Calculated properties

double perovskite Ba₂O₆WZn by DFT (PBEsol) -> V/N 13.2 Å³ per atom [measured: volume 13.37 Å³/atom (diffraction)]
Sc3GaO6 in P-3m1 by DFT (PBEsol) -> V/N 11.8 Å³ per atom
CGeSi₂ in P3m1 by r2SCAN+SOC -> V/N 15.2 Å³ per atom
CFeMgNi₂ in P4/mmm by OFR2 (remark: doubtful) -> V/N 11.0 Å³ per atom
L21 Co₂MnSi, +1.5% equibiaxial strain in (110) by HSE06 hybrid DFT -> V/N 11.2 Å³ per atom [measured: unstrained Co2MnSi (Fm-3m): volume 11.09 Å³/atom (diffraction)]
Co₄NiTi₃ in Im3̄m by vdW-DF-cx -> V/N 11.9 Å³ per atom
CuPd₂ in I4/mmm by BEEF-vdW -> V/N 14.7 Å³ per atom
GePb₂Si₅ in P3m1 by PET-OMat-S (machine-learned potential) -> V/N 25.6 Å³ per atom
Co₃LaPd₂ in Cmmm, uniaxially strained by -1% along [010] by r2SCAN+rVV10 -> V/N 16.0 Å³ per atom
Cl₆KPb₂Tl in R3 by HSE06 hybrid DFT -> V/N 34.2 Å³ per atom
Au₂Ba₂Sn in Immm, +1.5% equibiaxial strain in (100) by r2SCAN meta-GGA -> V/N 31.0 Å³ per atom
Al₂O₄Zn spinel in Fd3̄m, -2% equibiaxial strain in (110) by MS-PBEl -> V/N 9.4 Å³ per atom [measured: unstrained Al2O4Zn (Fd-3m): volume 9.44 Å³/atom (diffraction)]